Formula; Symmetry; Method; Remark; Volume [A^3/atom]; experimental value
ZnSiS3; R3m, no. 160; optB88-vdW; -; 19.2; -
MgZnSnO4; Imma, no. 74; AM05; -; 11.6; -
ordered In0.25Ga0.75Te; I422, no. 97; MACE-MPA-0 (machine-learned potential); -; 29.9; -
Ti7C2N5; C2/m; RPBE; -; 10.0; -
Al3InPAs3; Pmm2; DFT (PBE); -; 24.2; -
GaB3Sb4; P-43m, no. 215; WC; -; 20.2; -
Zn5S3Se2; Cm; DFT (PBE); -; 21.5; -
HfTaTe4; P2/m, no. 10; rev-vdW-DF2; -; 28.1; -
ditantalum pentoxide; Pmmn, no. 59; DFT (PBE); -; 14.1; Ta2O5 (Pmmm): volume = 12.73 Å³/atom (diffraction)
InScO3; C2/m, no. 12; MACE-MPA-0 (machine-learned potential); -; 13.0; -
Zr2TiC3; Immm, no. 71; DFT (PBE); -; 12.2; -
ordered Cd0.5Zn0.5S; P3m1, no. 156; DFT (PBE); -; 23.1; -
TiO2(B); C2/m; MACE-MPA-0+D3(BJ) (machine-learned potential); -; 12.1; TiO2 (P42/mnm): volume = 10.38 Å³/atom (diffraction)
BiTaO2Se2; Pm, no. 6; MACE-MPA-0 (machine-learned potential); doubtful: it relaxed to a cell whose proportions differ from the given one's by over 8%; 22.6; -
In4Sb3N; P-43m, no. 215; TPSS; -; 29.7; -
PtCdAl4; R-3m, no. 166; PET-OMat-S (machine-learned potential); -; 19.3; -